Simulation summary

Task: estimate the PET-OMat-S (machine-learned potential) result for Ta$_{3}$As$_{5}$ [Pmmm].
Answer: energy of formation -0.05 eV per atom

Task: estimate the revPBE result for Ta2Zr3CN4 [Amm2] (remark: doubtful: it includes the strain energy of another functional's geometry).
Answer: energy of formation -0.91 eV per atom

Q: What does DFT (PBEsol) give for GaAlC [F$\bar{4}$3m]?
A: The energy of formation is 0.97 eV per atom.

Q: What does DFT (PBEsol) give for Ba$_{2}$ZrNbO$_{6}$ [Fm$\bar{3}$m]?
A: The energy of formation is -3.16 eV per atom.

Task: estimate the rev-vdW-DF2 result for PtAs2 [P-3m1] (started as C2/m).
Answer: energy of formation -0.15 eV per atom
In the lab, PtAs2 (Pa-3) shows a formation enthalpy of -175.7 kJ/mol (powder, 298 K, torsion effusion decomposition pressures).

Task: estimate the optB88-vdW result for Sc2TeSe [R-3m].
Answer: energy of formation -1.47 eV per atom

Task: estimate the DFT (PBEsol) result for Sr$_{2}$MgReO$_{6}$ [Fm$\bar{3}$m] (remark: doubtful).
Answer: energy of formation -2.70 eV per atom

Q: What does vdW-DF-cx give for Mo$_{2}$PSe$_{2}$ [R$\bar{3}$m] (remark: doubtful: it includes the strain energy of another functional's geometry)?
A: The energy of formation is -0.29 eV per atom.

Q: What does DFT (PBEsol) give for Na2TaOsO6 [R-3]?
A: The energy of formation is -2.01 eV per atom.

Q: What does PET-OMAD-S (machine-learned potential) give for ZrMoN2 [P-6m2]?
A: The energy of formation is -1.13 eV per atom.

Task: estimate the PET-OMat-S (machine-learned potential) result for Hf$_{2}$Ti$_{2}$NbN$_{5}$ [Cm].
Answer: energy of formation -1.63 eV per atom

Q: What does DFT (PBEsol) give for LiTaO3 [R-3c]?
A: The energy of formation is -2.78 eV per atom.
In experiments on LiTaO3 (rhombohedral, R3c), the formation enthalpy is -1416 kJ/mol, or -2.935 eV/atom (powder, 298 K, oxide melt solution calorimetry with thermochemical cycle).

Q: What does LAK give for LaSi$_{2}$TaO$_{8}$ [I$\bar{4}$] (remark: doubtful: it includes the strain energy of another functional's geometry)?
A: The energy of formation is -3.14 eV per atom.

Task: estimate the DFT (PBEsol) result for ordered ZnS$_{0.8}$Se$_{0.2}$ [Cm].
Answer: energy of formation -0.78 eV per atom

Task: estimate the rev-vdW-DF2 result for CrGaS2I2 [Pmm2].
Answer: energy of formation -0.70 eV per atom

Q: What does DFT (PBEsol) give for Li$_{2}$LaBiS$_{4}$ [C2/m]?
A: The energy of formation is -1.32 eV per atom.

Task: estimate the r2SCAN meta-GGA result for ordered Hf$_{0.5}$Ti$_{0.5}$Si [Cmmm] (remark: doubtful: it includes the strain energy of another functional's geometry).
Answer: energy of formation -0.45 eV per atom

Q: What does DFT-LDA give for NbAsI [P3m1]?
A: The energy of formation is -0.44 eV per atom.

Task: estimate the DFT-LDA result for SrCaTiSnO$_{6}$ [Pmm2].
Answer: energy of formation -3.00 eV per atom

Task: estimate the DFT (PBEsol) result for Ga2AlPAs2 [I-4m2].
Answer: energy of formation -0.37 eV per atom

Task: estimate the PET-OMat-S (machine-learned potential) result for Ni$_{3}$Pb$_{2}$S$_{2}$ [R$\bar{3}$m].
Answer: energy of formation -0.33 eV per atom

Task: estimate the PBE+D3(BJ) result for NbWS2Se2 [P3m1].
Answer: energy of formation -0.88 eV per atom

Task: estimate the MACE-MPA-0 (machine-learned potential) result for TiCoZn$_{2}$ [Fm$\bar{3}$m].
Answer: energy of formation -0.12 eV per atom

Task: estimate the r2SCAN meta-GGA result for TiO2 [P6222] (remark: doubtful: it includes the strain energy of another functional's geometry).
Answer: energy of formation -3.19 eV per atom
Measurements on TiO2 (rutile, P42/mnm) find a formation enthalpy of -3.261 eV/atom (298 K).